* Al3GaAs3Sb (P3m1), (11-20) surface plane, 10.2 Å thick film: HISS calculated band gap 1.9 eV
* calcium lanthanum palladium phosphide (CaLaPd5P2) (P4/mmm), calcium-site hafnium (Hf_{Ca}), site fraction 1/4: DFT-PBEsol (remark: doubtful) substitution energy -0.5 eV
* Mn5FeNi4 intermetallic (P4/m), neutral manganese-on-nickel antisite (Mn_{Ni}), 30-atom supercell: DFT-HSE06 (remark: doubtful: the cells may differ in a second way, such as a distortion that only some of them made, so their differences needn't come from the stated change) density of states within about 0.4 eV of the Fermi level 0.136 states/eV per atom, spin polarisation near the Fermi level 72.11 %
* BaAl2Ge2 (I4/mmm): SevenNet-l3i5 (machine-learned potential) (remark: doubtful: it relaxed to a cell whose proportions differ from the given one's by over 8%) volume 24 Å³ per atom; vs expt.: volume = 23.56 Å³/atom (diffraction)